Computed values

Sc4P3Bi (Pm-3m), on the lattice of Y4P3Bi
functional: SOGGA11
polycrystalline shear modulus in the Voigt-Reuss-Hill approximation: 32.75 GPa
polycrystalline Young's modulus (Hill): 76.47 GPa
C11: 80.02 GPa
C12: 17.48 GPa
C44: 33.77 GPa
ν (Hill average): 0.168

hexagonal SrAg4Zn (P-6m2)
functional: SevenNet-0 (machine-learned potential)
polycrystalline shear modulus in the Voigt-Reuss-Hill approximation: 16.35 GPa
polycrystalline Young's modulus (Hill): 44.91 GPa
C11: 76.46 GPa
C12: 43.04 GPa
C13: 48.99 GPa
C33: 106.9 GPa

LiScSeTe (R3m)
functional: DFT (PBEsol)
polycrystalline shear modulus in the Voigt-Reuss-Hill approximation: 5.40 GPa
polycrystalline Young's modulus (Hill): 15.19 GPa
C11: 53.60 GPa
C12: 39.49 GPa
C13: 25.75 GPa

trigonal GaIn3N3As (P3m1)
functional: DFT (r2SCAN)
polycrystalline shear modulus in the Voigt-Reuss-Hill approximation: 36.88 GPa
polycrystalline Young's modulus (Hill): 99.31 GPa
C11: 166.7 GPa
C12: 70.52 GPa
C13: 73.20 GPa
C33: 209.2 GPa

NpIn3 (Pm-3m)
functional: DFT (PBEsol)
polycrystalline shear modulus in the Voigt-Reuss-Hill approximation: 46.92 GPa
polycrystalline Young's modulus (Hill): 116.2 GPa
largest on-site spin moment: 3.888 μ_B
ν (Hill average): 0.238
polycrystalline P-wave velocity: 3.655 km/s
isotropic aggregate VS: 2.143 km/s
lab value: ordered moment 1.5 μB (for Np, 4 K, Mössbauer spectroscopy)

Cd2Mg2SeTe3 (P3m1)
functional: DFT (PBEsol)
polycrystalline shear modulus in the Voigt-Reuss-Hill approximation: 12.77 GPa
polycrystalline Young's modulus (Hill): 34.66 GPa
C11: 59.77 GPa
C12: 34.26 GPa
C13: 27.92 GPa

trigonal Hf3Ti3CN2 (P31m)
functional: PET-OMat-S (machine-learned potential)
remark: doubtful: the cell is unstable against strain in DFT
polycrystalline shear modulus in the Voigt-Reuss-Hill approximation: 68.08 GPa
polycrystalline Young's modulus (Hill): 177.5 GPa
C11: 315.0 GPa
C12: 69.90 GPa
C13: 69.75 GPa
C33: 305.0 GPa

cubic LiHfRhPb (F-43m)
functional: PET-OMat-S (machine-learned potential)
polycrystalline shear modulus in the Voigt-Reuss-Hill approximation: 54.53 GPa
polycrystalline Young's modulus (Hill): 141.8 GPa
C11: 167.2 GPa
C12: 93.64 GPa
C44: 71.02 GPa
ν (Hill average): 0.300

tetragonal Sr2Ca2Bi2Se (I4/mmm)
functional: PET-OMAD-S (machine-learned potential)
polycrystalline shear modulus in the Voigt-Reuss-Hill approximation: 19.90 GPa
polycrystalline Young's modulus (Hill): 49.70 GPa
C11: 81.29 GPa
C12: 5.85 GPa
C13: 11.44 GPa
C33: 76.63 GPa

IrGa4Al (I4/mcm)
functional: PET-MAD-S 1.6 (machine-learned potential)
polycrystalline shear modulus in the Voigt-Reuss-Hill approximation: 56.27 GPa
polycrystalline Young's modulus (Hill): 142.5 GPa
C11: 190.1 GPa
C12: 37.45 GPa
C13: 53.37 GPa
C33: 259.3 GPa

rhombohedral Au3NbS3Se (R3m), cell parameters taken from Ag3NbS3Se
functional: PET-OMat-S (machine-learned potential)
polycrystalline shear modulus in the Voigt-Reuss-Hill approximation: 15.78 GPa
polycrystalline Young's modulus (Hill): 40.19 GPa
C11: 49.51 GPa
C12: 18.14 GPa
C13: 21.05 GPa
C33: 46.22 GPa

monoclinic YCuS2 (C2/m)
functional: PET-OMAD-S (machine-learned potential)
polycrystalline shear modulus in the Voigt-Reuss-Hill approximation: 34.41 GPa
polycrystalline Young's modulus (Hill): 88.89 GPa
ν (Hill average): 0.292
polycrystalline P-wave velocity: 5.072 km/s
isotropic aggregate VS: 2.750 km/s
Debye temperature (elastic): 337.9 K

Cs2KCrBrCl5 (I4mm)
functional: SevenNet-l3i5 (machine-learned potential)
polycrystalline shear modulus in the Voigt-Reuss-Hill approximation: 7.41 GPa
polycrystalline Young's modulus (Hill): 19.26 GPa
C11: 27.08 GPa
C12: 16.05 GPa
C13: 6.30 GPa
C33: 33.15 GPa

rhombohedral Cu2AlInO4 (R-3m), cell parameters taken from Cu2InGaO4
functional: DFT (PBEsol)
polycrystalline shear modulus in the Voigt-Reuss-Hill approximation: 46.82 GPa
polycrystalline Young's modulus (Hill): 125.2 GPa
C11: 167.9 GPa
C12: 73.34 GPa
C13: 92.25 GPa

tetragonal Sc3CoMn2 (P4/mmm)
functional: PET-OMat-S (machine-learned potential)
polycrystalline shear modulus in the Voigt-Reuss-Hill approximation: 38.73 GPa
polycrystalline Young's modulus (Hill): 94.80 GPa
C11: 109.3 GPa
C12: 30.50 GPa
C13: 43.78 GPa
C33: 68.04 GPa

rhombohedral MgHgSn2O6 (R3)
functional: MACE-MPA-0 (machine-learned potential)
polycrystalline shear modulus in the Voigt-Reuss-Hill approximation: 45.79 GPa
polycrystalline Young's modulus (Hill): 122.9 GPa
C11: 244.8 GPa
C12: 117.1 GPa
C13: 72.40 GPa
C33: 179.7 GPa

orthorhombic NbV2Sn6 (C222)
functional: PET-OMat-S (machine-learned potential)
polycrystalline shear modulus in the Voigt-Reuss-Hill approximation: 55.52 GPa
polycrystalline Young's modulus (Hill): 139.2 GPa
ν (Hill average): 0.254
polycrystalline P-wave velocity: 4.519 km/s
isotropic aggregate VS: 2.595 km/s
Debye temperature (elastic): 314.6 K

trigonal SrH2S2 (P-3m1)
functional: vdW-DF
polycrystalline shear modulus in the Voigt-Reuss-Hill approximation: 7.35 GPa
polycrystalline Young's modulus (Hill): 19.19 GPa
C11: 36.12 GPa
C12: 20.78 GPa
C13: 9.54 GPa

H2Zn2O3 (P-3m1)
functional: rev-vdW-DF2
polycrystalline shear modulus in the Voigt-Reuss-Hill approximation: 29.43 GPa
polycrystalline Young's modulus (Hill): 77.17 GPa
C11: 168.2 GPa
C12: 80.33 GPa
C13: 21.71 GPa

tetragonal NaAgZn2F6 (P4/mmm)
functional: PET-MAD-S 1.6 (machine-learned potential)
polycrystalline shear modulus in the Voigt-Reuss-Hill approximation: 31.68 GPa
polycrystalline Young's modulus (Hill): 85.03 GPa
C11: 152.3 GPa
C12: 58.82 GPa
C13: 57.50 GPa
C33: 154.8 GPa

rhombohedral HgCd4SSe4 (R3m)
functional: Stillinger-Weber (force field)
polycrystalline shear modulus in the Voigt-Reuss-Hill approximation: 29.89 GPa
polycrystalline Young's modulus (Hill): 75.85 GPa
C11: 97.53 GPa
C12: 34.63 GPa
C13: 31.61 GPa
C33: 100.9 GPa

La2S2HF (P-6m2), on the lattice of La2Se2HF
functional: PET-MAD-S 1.6+D3(BJ) (machine-learned potential)
polycrystalline shear modulus in the Voigt-Reuss-Hill approximation: 33.74 GPa
polycrystalline Young's modulus (Hill): 85.76 GPa
C11: 129.0 GPa
C12: 64.56 GPa
C13: 21.66 GPa
C33: 103.0 GPa

tetragonal FeCu3Ni3 (I4mm)
functional: PET-OMat-S (machine-learned potential)
polycrystalline shear modulus in the Voigt-Reuss-Hill approximation: 67.77 GPa
polycrystalline Young's modulus (Hill): 178.9 GPa
C11: 288.7 GPa
C12: 67.72 GPa
C13: 139.2 GPa
C33: 219.4 GPa

weberite-type La3NbO7 (Pnma)
functional: DFT (r2SCAN)
polycrystalline shear modulus in the Voigt-Reuss-Hill approximation: 60.73 GPa
polycrystalline Young's modulus (Hill): 154.2 GPa
ν (Hill average): 0.270
polycrystalline P-wave velocity: 5.573 km/s
isotropic aggregate VS: 3.130 km/s
lab value: Poisson's ratio 0.267 (polycrystal, 97.3% dense, ultrasonic pulse-echo)